As measured, unstrained In6Se7 (P21) has a volume of 25.55 Å³/atom (diffraction). Calculations on In6Se7 (space group P21/m) (+2.4% (001) biaxial strain) with DFT (r2SCAN) yield a volume of 27.0 Å³/atom.

With DFT-PBEsol, we obtain for L10 CuNi (biaxially strained by -2.4% in the (001) plane, cell otherwise fixed) (remark: without LO-TO splitting) a highest zone-center phonon of 317 cm-1.

With SevenNet-l3i5 (machine-learned potential), we obtain for In2GaP2Bi (space group P3m1) (-1% biaxial strain in the (0001) plane) an energy relative to the unstrained cell of 1.606 meV/atom and a mean in-plane stress, positive in tension of -0.919 GPa.

Calculations on CaO6PbZr2 (space group P4/mmm) with DFT (r2SCAN) yield an electron effective mass of 0.65 m_e.